First-principles data

Crystal	Symmetry	Case	Theory	Remark	Result	experiment
Heusler ScCu2Ga	-	-	DFT-PBEsol	-	electron-phonon coupling constant λ 0.356; average distance an electron travels between collisions at 300 K 7.736 nm	-
KAg2Cu3P2	R-3m	-	DFT-r2SCAN	-	density of states N(E) averaged over approximately E_F ± 0.2 eV 0.065 states/eV per atom	-
tetragonal zircon BiVO4	-	-	PET-OMat-S (machine-learned potential)	-	average volume per atom 15 Å³/atom	volume = 14.63 Å³/atom (diffraction)
Hg2Mg2S3Se	Pmm2	-	PET-MAD-S 1.6 (machine-learned potential)	-	formation energy -0.9 eV/atom	-
GeSe2	P42/mnm	-	WC+SOC	-	density of states N(E) averaged over approximately E_F ± 0.2 eV 0.483 states/eV per atom	-
CaHfP	P4/nmm	-	PET-MAD-S 1.6 (machine-learned potential)	-	Hill shear modulus 55.81 GPa; polycrystalline Young's modulus (Hill) 136.2 GPa; C11 148.6 GPa; C12 73.81 GPa; C13 38.45 GPa; C33 137.2 GPa	-
BaPtZnGe2	I-4m2	-	HSE03+SOC	-	average volume per atom 21 Å³/atom	-
Ba3Lu2S6	I4/mmm	-	DFT-HSE06	-	calculated E_g (direct) 2.419 eV; hole effective mass (harmonic mean over directions) 0.650 m_e	-
Ru3Si	P4/mmm	-	DFT (LDA)	-	formation energy -0.3 eV/atom	-
Rh2CuAl	P4mm	-	MS-B86bl	-	formation energy -0.3 eV/atom	-
InAl4P5	R3m	at a pressure of 1.5 GPa	DFT-HSE06	-	calculated E_g (direct) 2.878 eV	-
Tl2MnSnS4	I-42m	-	DFT (LDA)	-	highest spin magnetic moment among all atomic sites 4.283 μB	-
Ba2ZnO3	Pnma	-	MACE-MPA-0+D3(BJ) (machine-learned potential)	without LO-TO splitting	ω_max(Γ) 465 cm-1	-
V4Mo	R-3m	at a pressure of 16 GPa	TM	-	density of states N(E) averaged over approximately E_F ± 0.2 eV 1.304 states/eV per atom	-
EuLa2Ga3	P4/mmm	-	PET-OMat-S (machine-learned potential)	-	lowest zone-center optical phonon frequency (negative if imaginary) 59.27 cm-1	-
LaAgZnGa2	I-4m2	-	PBEsol+SOC	-	density of states N(E) averaged over approximately E_F ± 0.2 eV 0.391 states/eV per atom	-